Simulation summary

Calculations on Ba4SiGeO4Se4 in Pm, No. 6 with r2SCAN yield a total (electronic + ionic) dielectric constant of 11.7.

With r2SCANh, we obtain for Ca2LaNbO6 in R3, No. 146 (+1% biaxial strain in the (0001) plane) a calculated bandgap energy of 5.07 eV.

Calculations on Ba3HfZr2O9 in P-3m1 with optB88-vdW yield an electron effective mass of 0.51 m_e.

Calculations on Zr5Ru3 in P4/mmm, No. 123 (-0.75% uniaxial strain along [110]) with r2SCAN yield a lowest Γ-point phonon frequency excluding acoustic modes (imaginary reported as negative) of 61.05 cm⁻¹.

With r2SCAN+rVV10, we obtain for ZrRuFePb in F-43m, No. 216 (on the lattice of ZrRuFeSn) a net magnetization of 0.00 μB/atom.

With r2SCAN, we obtain for CsKAg2Te2 in P-3m1, No. 164 a bulk modulus of 26 GPa.

Calculations on Mg2AuNi in P4/mmm, No. 123 with PBEsol (remark: without LO-TO splitting) yield a highest-frequency Γ mode without LO–TO splitting of 318 cm⁻¹.

With r2SCAN, we obtain for CdHgZn2Te2Se2 in P2, No. 3 an electron effective mass of 0.07 m_e.

With r2SCAN, we obtain for YSc2In2N5 in R-3m (-2.25% biaxial strain in the (0001) plane) a lowest Γ-point phonon frequency excluding acoustic modes (imaginary reported as negative) of 85.70 cm⁻¹, a lattice thermal conductivity at 300 K, averaged over x, y and z of 13.61 W/mK, a lattice thermal conductivity perpendicular to the c axis at 300 K of 16.17 W/mK, a lattice thermal conductivity κL along c at 300 K of 8.480 W/mK and a lattice thermal conductivity (κxx + κyy + κzz)/3 at 300 K with one isotope per element of 13.62 W/mK.

Calculations on SiP in R3m, No. 160 with HSE06+D3(BJ) (remark: doubtful: it includes the strain energy of another functional's geometry) yield an E_form of -0.15 eV atom⁻¹. When SiP (Cmc21) is measured, the formation enthalpy is -62 kJ/mol (298 K, relative to white phosphorus).

With PBEsol+DMFT, we obtain for HfZrRu2Sb2 in P-4m2 (-1.2% uniaxial strain along [110]) a maximum long-time d-shell magnetic moment in the paramagnetic phase of 0.126 Bohr magnetons, an instantaneous d-shell moment (maximum over sites) of 1.444 Bohr magnetons and a quasiparticle mass renormalisation of 1.070.

With rVV10, we obtain for TiSn2S3Se3 in R3 a lowest Γ-point phonon frequency excluding acoustic modes (imaginary reported as negative) of 51.15 cm⁻¹.

Calculations on ScGaCO in R-3m, No. 166 with r2SCAN yield an electron effective mass of 0.69 m_e.

With GW (G0W0@r2SCAN), we obtain for Cs2Mg2PSb in P4mm, No. 99 a calculated minimum direct energy gap of 2.053 eV.

With r2SCAN, we obtain for Au3CuAg2 in C2/m (+3% uniaxial strain along [010]) a volume of 16.5 Å³/atom.

Calculations on Ti3Al in P6_3/mmc, No. 194 with r2SCAN (remark: without LO-TO splitting) yield a highest-frequency Γ mode without LO–TO splitting of 320 cm⁻¹.

Calculations on TiRu2PtAl2 in Cmmm, No. 65 with PET-OMat-S (machine-learned potential) yield a G_Hill of 104.5 GPa, an E_VRH of 267.6 GPa, a Poisson's ratio from the Hill-averaged bulk and shear moduli of 0.280, a polycrystalline longitudinal sound velocity of 5.930 km s⁻¹, a polycrystalline shear wave velocity of 3.277 km s⁻¹ and a Debye temperature (elastic) of 449.0 K.

With revM11, we obtain for w-BN (+1% biaxial strain in the (11-20) plane) a calculated bandgap energy of 11.92 eV. Experiment gives unstrained BN (hexagonal, P63/mmc) a band gap of 5.97 eV (single crystal).

With HSE06, we obtain for TaW3 in Immm, No. 71 (+2% biaxial strain in the (001) plane) a calculated bandgap energy of 0.00 eV.

Calculations on NiF3 in R-3c, No. 167 (on the lattice of PdF3) with BLYP (remark: without LO-TO splitting) yield a highest-frequency Γ mode without LO–TO splitting of 399 cm⁻¹.

With r2SCAN, we obtain for Cs2ScBiTe4 in P2/m, No. 10 a volume of 39.0 Å³/atom.

Calculations on PbAg2Se2 in I4/mmm, No. 139 with PBEsol (remark: without LO-TO splitting) yield a highest-frequency Γ mode without LO–TO splitting of 167 cm⁻¹.

Calculations on Sc2SnN in R-3m, No. 166 with r2SCAN yield a bulk resistivity at room temperature of 17.5 μΩ cm.

Calculations on MgZn5Te6 in P-31m, No. 162 with OFR2 yield a volume of 23.5 Å³/atom.

Calculations on Na3TaSe4 in I-42m, No. 121 (at 3 GPa) with HSE06 yield a calculated minimum direct energy gap of 3.447 eV.

With HSEsol, we obtain for CoIn4 in Pm-3m, No. 221 a calculated bandgap energy of 0.00 eV.

With r2SCAN, we obtain for TaGe2 in P6_222, No. 180 (at 15 GPa) a volume of 14.8 Å³/atom. In the lab, TaGe2 (P6222) at ambient pressure shows a volume of 15.79 Å³/atom (diffraction).

Calculations on Mg2Cd3S3Se2 in R3m with r2SCAN yield a lowest Γ-point phonon frequency excluding acoustic modes (imaginary reported as negative) of 26.95 cm⁻¹.

Calculations on In3Al2N2As3 in R3m, No. 160 (on the lattice of In3Al2N2P3) with LDA yield a D(E) averaged from about 0.2 eV below to about 0.2 eV above EF of 0.071 states/eV per atom.

With SG4, we obtain for rock-salt HfC in Fm-3m, No. 225 (+1% biaxial strain in the (111) plane) a D(E) averaged from about 0.2 eV below to about 0.2 eV above EF of 0.144 states/eV per atom, a strain energy of 4.054 meV per atom and a mean in-plane stress σ∥ (positive = tensile) of 5.356 GPa.

With PET-OMat-S (machine-learned potential), we obtain for CaCdSi in P6_3/mmc, No. 194 (remark: without LO-TO splitting) a highest-frequency Γ mode without LO–TO splitting of 293 cm⁻¹.

Calculations on ZrNbTiN3 in P-3m1, No. 164 with vdW-DF (remark: doubtful: it includes the strain energy of another functional's geometry) yield an E_form of -1.66 eV atom⁻¹.